First-principles data

At the DFT (r2SCAN) level, GeSi7 [P-43m] shows a calculated band gap of 0.59 eV. At the HSE06+D3 level, Br3InMg [Pnma, #62] shows a calculated band gap of 2.34 eV. According to hybrid DFT (HSE06), InNaTe2 [I4/mcm, #140] has a calculated band gap of 1.34 eV. According to DD-RSH-CAM with spin-orbit coupling, Al2AsBi [I-42d, #122] has a calculated band gap of 1.19 eV. At the hybrid DFT (HSE06) level, CuInSe4Zn2 [I-42m, #121] shows a calculated band gap of 1.47 eV. According to hybrid DFT (HSE06), Hg24NbSe32Zn7 [I-42m, #121] has a calculated band gap of 0.00 eV. According to DFT (r2SCAN), B2O6SnZn [R-3, #148] has a calculated band gap of 3.90 eV. At the HSEsol level, Ge8Sb15SeZn8 [C2, #5] shows a calculated band gap of 0.00 eV. According to r2SCAN+U, Ce4F24Na4Rb7Sr [Cmm2, #35] has a calculated band gap of 0.26 eV. At the r2SCAN+rVV10 level, CdTe2Tl2 [Ibam, #72] shows a calculated band gap of 1.05 eV. According to HSEsol, Cd12Se16SnZn3 [I-43m, #217] has a calculated band gap of 1.07 eV. According to hybrid DFT (HSE06), BaHfN2 [P4/nmm] has a calculated band gap of 2.34 eV. Experiment gives it a band gap of 2.17 eV (polycrystal, optical absorption edge). At the hybrid DFT (HSE06) level, Bi8RhAs7S24 [P1] shows a calculated band gap of 1.44 eV. According to hybrid DFT (HSE06), Gd8Lu7GaO24 [P-1] has a calculated band gap of 5.83 eV. According to hybrid DFT (HSE06), CuKPtSe5 [P2_1/m, #11] has a calculated band gap of 1.88 eV. At the hybrid DFT (HSE06) level, InSeTe [C2/m, #12] shows a calculated band gap of 0.00 eV. According to HSEsol, AlBr24Cl12Cs12Pb11 [Cm, #8] has a calculated band gap of 1.59 eV. According to hybrid DFT (HSE06), AgGa5Se8 [P-42m] has a calculated band gap of 1.48 eV. According to hybrid DFT (HSE06), CdO6Sr2Te [Fm-3m, #225] has a calculated band gap of 3.37 eV. Experimentally, CdO6Sr2Te (P21/c) has a band gap of 3.8 eV (powder, diffuse reflectance). At the r2SCAN+rVV10 level, pseudobrookite-type Al2O5Ti shows a calculated band gap of 3.46 eV. According to hybrid DFT (HSE06), NaNbO5PrRb [P4/nmm, #129] (remark: 4f levels left out) has a calculated band gap of 4.87 eV. According to DFT (r2SCAN), NV3Zn2 [P4_132, #213] has a calculated band gap of 0.00 eV. At the G0W0 with spin-orbit coupling level, Ga2SiTe [I-42d, #122] shows a calculated band gap of 1.45 eV. At the hybrid DFT (HSE06) level, AgInO4Zn2 [I-42m, #121] shows a calculated band gap of 1.17 eV.